Computed values

formula  symmetry  system  lab value  theory  remark  highest phonon wavenumber at q = 0 (without LO–TO splitting) [cm^-1]
rhombohedral Sr3Zn3BiAs2H3  No. 146  -  -  r2SCAN  without LO-TO splitting  1263
trigonal BaSr2NbSn2O9  No. 156  -  -  r2SCAN  without LO-TO splitting  673
monoclinic TaWAl2  No. 6  -  -  HSE03  without LO-TO splitting  372
cubic NiSi2  No. 225  -  -  vdW-DF2  without LO-TO splitting  262
tetragonal TiPt6Pd  No. 123  external pressure of 10 GPa  -  PBEsol  without LO-TO splitting  223
GaSb3N3As  P3m1  -  -  PBEsol  without LO-TO splitting  547
rhombohedral RbCrF6  No. 148  -3.6% biaxial (0001) strain at constant perpendicular cell length  -  HSE06  doubtful: the cell may not be fully relaxed; without LO-TO splitting  685
tetragonal Ba3Sc2Cu2O5S2  No. 139  -  -  PBEsol  without LO-TO splitting  709
orthorhombic NaLi2Zr3Rh3Sn3  No. 44  -  -  PBEsol  without LO-TO splitting  397
tetragonal Ag2ZnSnS4  No. 121  +1.5% biaxial (001) strain at constant perpendicular cell length  -  BEEF-vdW  without LO-TO splitting  301
hexagonal TiRuAl  No. 189  -  -  MACE-MPA-0 (machine-learned potential)  without LO-TO splitting  294
SnGe3S2Se2  R3m  at 1.5 GPa  -  r2SCAN  without LO-TO splitting  267
trigonal HfTi3Ge2C6  No. 156  -  -  PBEsol  without LO-TO splitting  750
rhombohedral CsAcTeSe  No. 160  -  -  SevenNet-l3i5+D3(BJ) (machine-learned potential)  without LO-TO splitting  130
InGaSe2I2  Cm  -1.5% biaxial strain in the (010) plane  -  rVV10  without LO-TO splitting  237
orthorhombic RuRhPtAl3  No. 38  -  -  HSE06  without LO-TO splitting  353
TaAu5  C2/m  at 3 GPa  -  EAM (force field)  doubtful: it relaxed to a cell whose proportions differ from the given one's by over 8%; without LO-TO splitting  132
Sr2AuO4  I4/mmm  -  -  HSE06  without LO-TO splitting  641
tetragonal Ba2HfSe4  No. 139  biaxial ε_∥ = +1.5%, (001) plane  -  HSE06  without LO-TO splitting  211
TiCo2Ni  P4/mmm  -  -  EAM (force field)  without LO-TO splitting  332
3R-CuAlO2  -  -  highest zone-centre phonon 767 cm⁻¹ (delafossite, powder, Raman spectroscopy)  HSE06  without LO-TO splitting  773
tetragonal CaZn2Al2  No. 123  -  -  r2SCAN  without LO-TO splitting  311
Cs4BaSr3Bi4  I-42m  +0.8% biaxial strain in the (001) plane  -  PET-OMat-S (machine-learned potential)  without LO-TO splitting  124
C54-TiSi2  -  uniaxially strained by -1.2% along [100]  -  HSEsol  without LO-TO splitting  457